First-principles data

1. hexagonal Zn2SSe [No. 186]: PET-OMat-S+D3(BJ) (machine-learned potential) enthalpy of formation -0.75 eV/atom
2. rhombohedral Ti3N2 [No. 167]: BLYP (remark: doubtful: it includes the strain energy of another functional's geometry) enthalpy of formation -1.40 eV/atom
3. Co2PdNiGe4 [Pm]: GGA-PBEsol enthalpy of formation -0.36 eV/atom
4. HfZrS4 [C2/m], sheet, 1 layer: PET-OMat-S (machine-learned potential) (remark: doubtful: it includes the strain energy of another functional's geometry) enthalpy of formation -1.57 eV/atom
5. orthorhombic Zr2Hf5N7 [No. 71]: DFT-LDA (remark: doubtful: it includes the strain energy of another functional's geometry) enthalpy of formation -2.42 eV/atom
6. monoclinic IrTi2ZrHf4Si8 [No. 6]: GGA-PBEsol enthalpy of formation -0.79 eV/atom
7. Hf2CSi [Pmc21]: optB88-vdW (remark: doubtful: it includes the strain energy of another functional's geometry) enthalpy of formation -0.37 eV/atom
8. Cu3Sn [P63/mmc]: GGA-PBEsol enthalpy of formation -0.02 eV/atom [measured: Cu3Sn (phase not stated): formation enthalpy -8 kcal/mol]
9. trigonal Sn2PbSSe2 [No. 156]: r²SCAN enthalpy of formation -0.50 eV/atom
10. monoclinic AlGa2In2PAs4 [No. 8]: GGA-PBEsol enthalpy of formation -0.29 eV/atom
11. Cs2Te [Pnma]: PET-OMAD-S (machine-learned potential) enthalpy of formation -1.03 eV/atom [measured: formation enthalpy -363 kJ/mol, or -1.254 eV per atom (at 298.15 K, by solution calorimetry)]
12. ReW2MoO12 [P4mm]: GGA-PBEsol enthalpy of formation -2.00 eV/atom
13. tetragonal RhLaGe3 [No. 107]: DFT-LDA (remark: doubtful: it includes the strain energy of another functional's geometry) enthalpy of formation -0.81 eV/atom
14. monoclinic BiAuAg4 [No. 5]: GGA-PBE enthalpy of formation 0.03 eV/atom
15. monoclinic NbTaLiKO6 [No. 5]: SevenNet-l3i5 (machine-learned potential) enthalpy of formation -2.53 eV/atom
16. orthorhombic Ni2Pd4Ge3 [No. 38]: GGA-PBEsol enthalpy of formation -0.50 eV/atom
17. monoclinic ZnMg3CdTe5 [No. 6]: DFT-LDA (remark: doubtful: it includes the strain energy of another functional's geometry) enthalpy of formation -0.63 eV/atom
18. β-MgCl2 [P-3m1], sheet, 1 layer: rVV10 enthalpy of formation -2.04 eV/atom
19. alpha-cristobalite SiO2 [No. 96]: r²SCAN (remark: doubtful: it includes the strain energy of another functional's geometry) enthalpy of formation -3.05 eV/atom [measured: formation enthalpy -907.6 kJ/mol (α-cristobalite, 298.15 K)]
20. orthorhombic MoWC [No. 18]: PET-OMat-S (machine-learned potential) enthalpy of formation -0.12 eV/atom
21. monoclinic Zn2CdMgTe4 [No. 8]: GGA-PBE enthalpy of formation -0.55 eV/atom
22. tetragonal BSbO4 [No. 82]: DFT-LDA (remark: doubtful: it includes the strain energy of another functional's geometry) enthalpy of formation -1.91 eV/atom
23. monoclinic Al2GaIn [No. 6]: GGA-PBE (remark: doubtful: it includes the strain energy of another functional's geometry) enthalpy of formation 0.12 eV/atom
24. trigonal AlGaAsSb [No. 156]: PET-MAD-S 1.6 (machine-learned potential) enthalpy of formation -0.31 eV/atom